Pb₂Ca₂Sb₂Se in I4/mmm
functional: PBEsol
atomic volume: 32.6 Å^3/atom

SnGe4S3Te2 in R3m, +1.6% biaxial strain in the (0001) plane
functional: PET-OMAD-S (machine-learned potential)
atomic volume: 23.1 Å^3/atom

L12 Pt₃Sn in Pm3̄m, +1% [111] uniaxial strain
functional: r²SCAN-L
atomic volume: 16.8 Å^3/atom
lab value: unstrained Pt3Sn (Pm-3m): volume = 16.00 Å³/atom (diffraction)

AuSnBi in R-3m
functional: r²SCAN+D3(BJ)
atomic volume: 26.8 Å^3/atom

CsRbNa₄As₂ in Pmm2
functional: WC
atomic volume: 32.3 Å^3/atom

MgGeO2 in I4mm
functional: vdW-DF3-opt2
atomic volume: 15.0 Å^3/atom

Ti6CoBi in Pm-3, at 6 GPa
functional: PBEsol+SOC
atomic volume: 15.4 Å^3/atom

ZrMnO₄ in P2₁/c
functional: PBEsol
atomic volume: 10.8 Å^3/atom

Ag₂ZnGa₂S₅ in Cm, -1% (001) biaxial strain
functional: PBEsol
atomic volume: 20.4 Å^3/atom

La4Zn2Al in R-3m
functional: HSE06
atomic volume: 29.5 Å^3/atom

LiS8 in Cm, at 1.5 GPa
functional: r²SCAN
atomic volume: 20.7 Å^3/atom

TiIrCuIn in F4̄3m, +1.6% (111) biaxial strain
functional: optB88-vdW
atomic volume: 16.2 Å^3/atom